Computed values

Within DFT (LDA), orthorhombic GeTa3C3Sn (Amm2, no. 38) is found to have an enthalpy of formation of 0.4 eV atom⁻¹.
1T-HfSe2 (P-3m1) (+3% shear strain between [1-100] and [0001]) was studied in rVV10, where its total energy per atom referenced to zero strain equals 0.748 meV/atom and its shear stress equals 0.297 GPa.
Within DFT-PBEsol, monoclinic LaLuS2F2 (C2/m, no. 12) is found to have a low-frequency dielectric constant of 28.
trigonal Ti2VC2Si (P3m1, no. 156) was studied in DFT-HSE06, where its mean atomic volume equals 11 Å3/atom.
Within BEEF-vdW, rhombohedral Au2AgZn (R-3m, no. 166) is found to have a mean atomic volume of 18 Å3/atom.
Within PBEsol0, triclinic AlPS3Se (P1, no. 1) (ε_biax = +0.8% in the (001) plane) is found to have a calculated min. direct gap of 3.897 eV.
In3P2As (I-4m2) was studied in GFN1-xTB (tight binding), where its bulk modulus K equals 62 GPa.
tetragonal Ta2Ir (I4/mmm, no. 139) was studied in PET-MAD-S 1.6 (machine-learned potential) (remark: doubtful: the cell is unstable against strain in DFT), where its single-crystal elastic constant C11 equals 247.8 GPa, its single-crystal elastic constant C12 equals 270.3 GPa, its single-crystal elastic constant C13 equals 171.9 GPa, its single-crystal elastic constant C33 equals 326.9 GPa and its single-crystal elastic constant C44 equals 103.2 GPa.
Within DFT-r2SCAN, CdTe (P3m1) (remark: without LO-TO splitting) is found to have a maximum zone-center phonon frequency (no LO-TO splitting) of 162 cm-1. In experiments on CdTe (F-43m), the highest zone-centre phonon is 141 cm⁻¹ (Raman scattering).
trigonal NbW3Ru2C3 (P3m1, no. 156) was studied in DFT-PBEsol, where its mean atomic volume equals 12 Å3/atom.
Within r2SCAN0+SOC, rhombohedral Pb4CdSTe4 (R-3m, no. 166) (+2% strain applied along the [1-100] axis) is found to have a calculated electronic band gap of 1.1 eV.
Within DFT (LDA), monoclinic Ag2Cu4AsPS8 (Pm, no. 6) (remark: doubtful: it includes the strain energy of another functional's geometry) is found to have an energy relative to the composition-weighted average of AgCu2PS4 and AgCu2AsS4 in their Pmn21 forms of 1.931 meV/atom.
ZnGa2S2Te2 (C2) was studied in PET-OMAD-S+D3(BJ) (machine-learned potential) (remark: without LO-TO splitting), where its maximum zone-center phonon frequency (no LO-TO splitting) equals 324 cm-1.
Within DFT-HSE06, cubic Ti3Si (Pm-3n, no. 223) is found to have a mean atomic volume of 15 Å3/atom.
rhombohedral CdHg3ZnS5 (R3m, no. 160) was studied in BEEF-vdW (remark: doubtful: the gap is so narrow that the bands may be crossed or inverted), where its calculated min. direct gap equals 0.046 eV.
Within DFT-r2SCAN, chalcopyrite ZnSnAs2 (I-42d, no. 122) (-0.8% strain applied along the [001] axis) (remark: without LO-TO splitting) is found to have a maximum zone-center phonon frequency (no LO-TO splitting) of 236 cm-1.
Within DFT (LDA), monoclinic Ca3MgPBiI2 (Pm, no. 6) is found to have a calculated electronic band gap of 0.5 eV.
Within WC, orthorhombic ordered Mg0.75Cd0.25O (Cmmm, no. 65) is found to have a me* of 0.28 m_0.
rhombohedral CaC6 (R-3m, no. 166) was studied in DFT-PBEsol, where its phonon-limited in-plane resistivity ρab at 300 K equals 14.05 micro-ohm cm, its phonon-limited electrical resistivity ρc at 300 K equals 51.58 micro-ohm cm, its λe-ph equals 0.796 and its electron MFP at 300 K equals 7.180 nm. Measurements on it find a resistivity of 46 μΩ cm (in the basal plane, 300 K, dc four-probe) and an electron–phonon coupling constant of 0.71 (by McMillan's formula, McMillan formula).
Within DFT-HSE06, orthorhombic Ag2ZnSiS2Se2 (Fmm2, no. 42) is found to have a me* of 0.19 m_0.
monoclinic V2Pd8NiRu (C2/m, no. 12) (uniaxially strained by +2.4% along [010], zero transverse strain) was studied in DFT-r2SCAN, where its calculated electronic band gap equals 0.0 eV.
K2PbI4 (C2/m) was studied in DFT-HSE06 (remark: without LO-TO splitting), where its maximum zone-center phonon frequency (no LO-TO splitting) equals 109 cm-1.
monoclinic NbMo3Al4 (Pm, no. 6) was studied in HSE12+SOC, where its mean atomic volume equals 15 Å3/atom.
rhombohedral Ga3Al2N3Sb2 (R3m, no. 160) was studied in DFT-PBEsol, where its mean atomic volume equals 16 Å3/atom.